PBEsol predicts that GaTlPAs [#25] (uniaxial [001] strain of -1%) has a lowest optical phonon at the zone centre (negative if imaginary) of 47.53 cm⁻¹.

HSE06 predicts that Al2GaInSc8N12 [#2] (-4.5% biaxial (001) strain at constant perpendicular cell length) has a computed band gap of 1.65 eV.

PBEsol gives a sheet of Sn3GeS8 a hole mass (harmonic mean over directions) of 0.410 m_e.

PBE predicts that Sr2SCl2 [#72] has a hole mass (harmonic mean over directions) of 5.023 m_e.

HSE06 predicts that hafnium titanate (HfTiO4) [#12] (biaxial ε_∥ = +3%, (010) plane) has a computed smallest direct gap of 4.404 eV.

LDA predicts that HfSiC2 [P63mc] (+1.5% biaxial strain in the (0001) plane) has a volume of 13.0 Å³ per atom.

SevenNet-0 (machine-learned potential) predicts that the La-Ir compound LaIr3 [#166] (under 12 GPa pressure) has a volume of 17.8 Å³ per atom.

SevenNet-0+D3(BJ) (machine-learned potential) predicts that AlIn3O6 (aluminum indium oxide) [#146] has a bulk modulus of 166 GPa.

In experiments on unstrained RbVCl3 (P63/mmc), the ordered moment is 2.31 μB (for V, extrapolated to 0 K, by neutron scattering). r²SCAN predicts that RbVCl3 [P63/mmc] (+2.25% biaxial strain in the (0001) plane) has a largest spin moment on one atom of 2.649 μB, an energy relative to the unstrained cell of 2.894 meV/atom and a mean in-plane stress, positive in tension of 0.874 GPa.

HSE06 predicts that a sheet of SnGeRhVTe6 has a net magnetic moment of 0.20 μB per atom.

MACE-MPA-0 (machine-learned potential) predicts that BaCaSb4O12 [P-31m] has a formation energy of -2.09 eV per atom.

r²SCAN predicts that Zr3SiO8 [#10] (keeping the Sn3SiO8 lattice) has a hole mass (harmonic mean over directions) of 2.296 m_e.